Computed values

With HSE06, we obtain for the (11-20) surface of CsLaTe2 (R-3m) (14.1 Å film) a CBM depth below vacuum of 2.4 eV.

With HSE12s, we obtain for Al3As5BGa (Imm2, no. 44) a calculated minimum direct band gap of 1.430 eV.

Calculations on a neutral vacancy on the platinum sublattice (V_Pt) (site 6 of 7) in Ag3Pt13 (Amm2, no. 38) (Pt-rich environment, 32 atoms per supercell) with r2SCAN yield a formation energy of 1.0 eV.

Calculations on AsSU(001) (P4/nmm, no. 129) (7.9 Å thick) with HISS yield a D(E) averaged from about 0.2 eV below to about 0.2 eV above E_F of 0.214 states/eV per atom, a spin polarization ratio near the Fermi energy of 33.93 % and a maximum local spin moment of 2.557 μ_B.

Calculations on Al4Ga4In4NP11 (Fmm2, no. 42) with PET-OMat-S (machine-learned potential) yield an atomic volume of 21 Å3/atom.

With rev-vdW-DF2, we obtain for a neutral vacancy on the tungsten sublattice (V_W) in Al2Mo3W3 (R32, no. 155) (32 atoms per supercell, pure elements as reference) (remark: doubtful: it includes the strain energy of another functional's geometry) a formation energy of 3.4 eV.

Calculations on a selenium-on-oxygen substitution (Se_O) (next to 1 Ti) in Ruddlesden-Popper O4Sr2Ti (I4/mmm, no. 139) (dopant: Se, 5%) with HISS yield a calculated largest spacing between adjacent energy levels near the Fermi level of 3.467 eV and a calculated HOMO-LUMO energy gap ΔE_HL of 3.467 eV. In experiments on undoped O4Sr2Ti (K2MgF4-type layered perovskite, I4/mmm), the band gap is 3.46 eV (powder, diffuse reflectance spectroscopy).

Calculations on Mg5MnPt6 (Immm) with optB86b-vdW yield a D(E) averaged from about 0.4 eV below to about 0.4 eV above E_F of 0.260 states/eV per atom, a spin polarization ratio near the Fermi energy of -5.11 % and a maximum local spin moment of 3.786 μ_B.